Computed values

| crystal | space group | functional | bulk modulus [GPa] | modulus of elasticity in shear [GPa] | Young's modulus [GPa] | observed |
|---|---|---|---|---|---|---|
| Sr3Tb2Si3O12 | Ia-3d | r2SCAN | 124 | 62 | 160 | - |
| orthorhombic AlAsBeTe | Pca21 | r²SCAN+rVV10 | 68 | 43 | 105 | - |
| hexagonal LaNiPt4 | P-6m2 | r2SCAN | 188 | 70 | 188 | - |
| tetragonal F5Fr2OTa | I4mm | r²SCAN+rVV10 | 18 | 5 | 15 | - |
| NaNb(BO3)2 | R-3 | r2SCAN | 65 | 43 | 105 | - |
| NaRhAs | P21/c | PBEsol | 68 | 31 | 81 | - |
| monoclinic BaIn2N4Zn2 | C2/m | r2SCAN | 117 | 52 | 137 | - |
| ZrCuZn | Imma | r2SCAN | 123 | 61 | 157 | - |
| Rb2YBiS4 | R-3m | r²SCAN+rVV10 | 47 | 28 | 69 | - |
| SrRu2O6 | P-31m | r2SCAN | 104 | 43 | 113 | - |
| β-V2O5 | P21/m | r²SCAN+U | 48 | 38 | 90 | V2O5 (Pmmn): bulk modulus 50 GPa |
| monoclinic AlAsO4 | P2/c | r2SCAN | 247 | 157 | 389 | AlAsO4 (trigonal, P3121): bulk modulus 36 GPa |
| CrI2 | P-31m | r²SCAN+rVV10 | 38 | 10 | 28 | - |
| wolframite-type InO4Ta | - | r2SCAN | 190 | 76 | 202 | bulk modulus 179 GPa (powder, X-ray diffraction under pressure) |
| trigonal LiLuSeTe | P-3m1 | r²SCAN+rVV10 | 41 | 24 | 60 | - |
| CdCl2-type Cl2Co | R-3m | r²SCAN+rVV10 | 28 | 14 | 37 | bulk modulus 22.9 GPa |